Computed values

## BaCa3CdTe5 (space group Cm)
HSE results
mean electron effective mass: 0.66 electron masses

## HfTi$_{2}$Te$_{6}$ (space group P$\bar{3}$1m)
HSE06+D3(BJ) results
bulk modulus: 41 GPa

## RuAgO$_{4}$ (space group I$\bar{4}$)
GGA-PBEsol results
lattice constant a: 6.442 Å
density: 4.477 g/cm³
mean distance to the nearest neighbour: 1.816 Å

## Mg$_{2}$HgZn$_{3}$Te$_{6}$ (space group P3m1)
GGA-PBEsol results
mean electron effective mass: 0.08 electron masses

## HgNi (space group Pm$\bar{3}$m), (001) biaxial strain, ε = -2.25%
GGA-PBEsol results
theoretical band gap: 0.00 eV

## Li6S2Se (space group I4/mmm)
GGA-PBEsol results
remark: doubtful
mean electron effective mass: 0.39 electron masses

## K3H2F (space group P-3m1)
DFT-LDA results
theoretical band gap: 3.25 eV

## La$_{6}$MnZnN$_{2}$ (space group I4/mmm)
GGA-PBEsol results
lattice constant a: 5.354 Å
lattice constant c: 16.17 Å
density: 7.034 g/cm³
mean distance to the nearest neighbour: 2.589 Å
shortest distance from Zn to its first shell of neighbours: 3.156 Å
longest distance from Zn to its first shell of neighbours: 3.156 Å

## KSrCO$_{3}$F (space group P$\bar{6}$m2)
GGA-PBEsol results
volume: 15.9 Å³ per atom
experiment: volume = 16.07 Å³/atom (293 K, diffraction)

## Au$_{2}$Ag$_{3}$ (space group R$\bar{3}$m)
SevenNet-l3i5 (machine-learned potential) results
remark: without LO-TO splitting
highest zone-center phonon frequency: 144 cm⁻¹

## CsKIn$_{2}$O$_{2}$ (space group Cm)
MACE-MPA-0 (machine-learned potential) results
remark: without LO-TO splitting
highest zone-center phonon frequency: 318 cm⁻¹

## V$_{2}$FeNi$_{9}$ (space group Immm)
rVV10 results
remark: doubtful: it includes the strain energy of another functional's geometry
formation energy: -0.15 eV per atom

## K2NaOBr (space group P4/mmm, tetragonal)
GAM results
elastic constant C33: 55.27 GPa
elastic constant C44: 14.03 GPa
Poisson's ratio (Hill average): 0.224
longitudinal speed of sound in a polycrystal: 4.161 km/s
transverse speed of sound in a polycrystal: 2.481 km/s
elastic Debye temperature: 273.8 K

## AgNiGaAl (space group P4mm)
GGA-PBEsol results
volume: 13.9 Å³ per atom

## Cu$_{3}$Al$_{2}$GaS$_{6}$ (space group C2/m)
LDA+U results
remark: doubtful
mean electron effective mass: 0.37 electron masses

## RuAl2 (space group Fddd), -1% biaxial strain in the (100) plane
rev-vdW-DF2 results
lowest optical phonon at the zone centre (negative if imaginary): 124.8 cm⁻¹

## MgSnF$_{6}$ (space group R$\bar{3}$)
r2SCAN-L results
volume: 13.0 Å³ per atom

## RhCu4Al5 (space group P4/m)
LAK results
formation energy: -0.40 eV per atom

## Au$_{2}$In$_{3}$Ag (space group P$\bar{4}$m2)
HISS results
volume: 22.7 Å³ per atom

## RbLiNa$_{2}$SeS (space group Imm2)
vdW-DF2 results
volume: 28.1 Å³ per atom

## Nb5Mn (space group Cmmm)
r²SCAN results
volume: 16.8 Å³ per atom

## AgCuZnSnSe4 (space group I-4)
PET-OMat-S (machine-learned potential) results
volume: 25.5 Å³ per atom

## Nb$_{2}$Si (space group P6$_{3}$/mmc)
rSCAN results
remark: doubtful: it includes the strain energy of another functional's geometry
formation energy: -0.38 eV per atom

## TiRu (space group Cmmm)
SG4 results
volume: 14.3 Å³ per atom
experiment: TiRu (Pm-3m): volume = 14.42 Å³/atom (diffraction)